Simulation summary

Crystal & Space group & Case & Functional & Remark & Result & expt. \\
\hline
IrPtGeSi & No. 31 & - & MACE-MPA-0 (machine-learned potential) & - & Voigt–Reuss–Hill shear modulus 73.40 GPa; Young's modulus (Voigt–Reuss–Hill average) 195.3 GPa; isotropic Poisson ratio (VRH) 0.330; longitudinal sound velocity v$_{l}$ (polycrystalline) 4.718 km s⁻¹; transverse wave speed c$_{T}$ in a polycrystalline solid 2.376 km s⁻¹; Θ$_{D}$ (elastic) 317.6 K & - \\
Ge$_{2}$SbGaTe$_{5}$ & No. 156 & Si$_{\mathrm{Sb}}$, 1-in-4 replacement & optB88-vdW & - & electronic DOS in a window of about ±0.4 eV centered on the Fermi energy 0.338 states/eV per atom & - \\
2H-WSSe & No. 186 & atomically thin sheet, 1-layer & PET-OMAD-S+D3(BJ) (machine-learned potential) & - & cleaving energy 0.9 J/m2 & - \\
L10 FeNi & - & (110) face, 7.0 Å thick film & GGA-PBEsol & - & average nearest-neighbor distance 2.431 Å; extent of the slab's atomic coordinates along the surface normal 5.219 Å; smallest interatomic separation 2.421 Å & - \\
bismuth sulfide BiS$_{2}$ & No. 12 & (001) face, 22.0 Å thick film & r²SCAN & - & electron affinity χ 3.7 eV & - \\
intermetallic Ir$_{2}$Ni & - & film with its surfaces parallel to the (0001) planes, slab thickness ca. 13 Å, Miller indices {111} in the underlying cubic lattice, Rh substitution at the outermost Ir positions & RPBE & - & electronic DOS in a window of about ±0.2 eV centered on the Fermi energy 1.470 states/eV per atom; spin polarisation in the vicinity of the Fermi level -21.92 %; maximum local spin moment 0.656 μ_B & - \\
intermetallic PtAl$_{2}$ & No. 140 & - & PET-MAD-S 1.6 (machine-learned potential) & - & average volume per atom 16 Å^3/atom & PtAl2 (Fm-3m): volume = 17.20 Å³/atom (diffraction) \\
Sb$_{2}$Te$_{3}$ & No. 166 & - & PBEsol+D3(BJ) & - & average volume per atom 30 Å^3/atom & volume = 31.97 Å³/atom (302 K, diffraction) \\
intermetallic AgAl & No. 166 & (11$\bar{2}$0) face, 7.3 Å thick film & GGA-PBEsol & - & electronic DOS in a window of about ±0.2 eV centered on the Fermi energy 0.341 states/eV per atom & - \\
2H-SnS$_{2}$ & - & atomically thin sheet, 1-layer & HSE06@PBE & - & ionization energy 7.3 eV & SnS2 (P-3m1): ionisation energy = 6.44 eV (single crystal, 300 K, slight surface contamination, possible band bending, XPS) \\
antifluorite Be$_{2}$B & - & (111) face, 13.2 Å thick film & RPBE & doubtful: it includes the strain energy of another functional's geometry & surface energy 2.2 J/m2 & - \\
nickel cobalt silicide NiCoSi$_{4}$ & No. 166 & (11$\bar{2}$0) face, 7.6 Å thick film & GGA-PBE & - & work function Φ 4.9 eV & - \\